Computed values

According to r2SCAN+D3(BJ), Bi₄Sb₄S₆TeSe₅ in Pm, #6 has a crystal density of 6.261 g cm⁻³, an avg. NN distance r_NN of 2.802 Å, a unit-cell parameter a of 6.992 Å, a b of 4.034 Å, a unit cell dimension c of 19.30 Å and an angle β between the conventional lattice vectors a and c of 96.96 °.
According to GGA-PBE, V₂NbB₃ in P3̄m1, #164 has a crystal density of 5.899 g cm⁻³, an avg. NN distance r_NN of 2.181 Å, a unit-cell parameter a of 3.126 Å, a unit cell dimension c of 7.557 Å and an average distance from B to its 6 nearest neighbors of 2.202 Å.
At the GGA-PBEsol level, TaNb₃C₄ in Pm3̄m, #221 shows a crystal density of 9.589 g cm⁻³, an avg. NN distance r_NN of 2.223 Å, a unit-cell parameter a of 4.447 Å, an average distance from Ta to its 6 nearest neighbors of 2.223 Å and an average distance from Nb to its 6 nearest neighbors of 2.223 Å.
At the GGA-PBE level, Ni₃Sn₂S₂ in R3̄m, #166 shows a crystal density of 6.721 g cm⁻³, an avg. NN distance r_NN of 2.346 Å, a unit-cell parameter a of 5.562 Å, a unit cell dimension c of 13.21 Å and an average distance from Sn to its 6 nearest neighbors of 2.753 Å. In the lab, it shows a density of 6.97 g/cm³ (rhombohedral, calculated from X-ray cell) and a = 5.471, c = 13.209 Å (powder neutron diffraction at room temperature).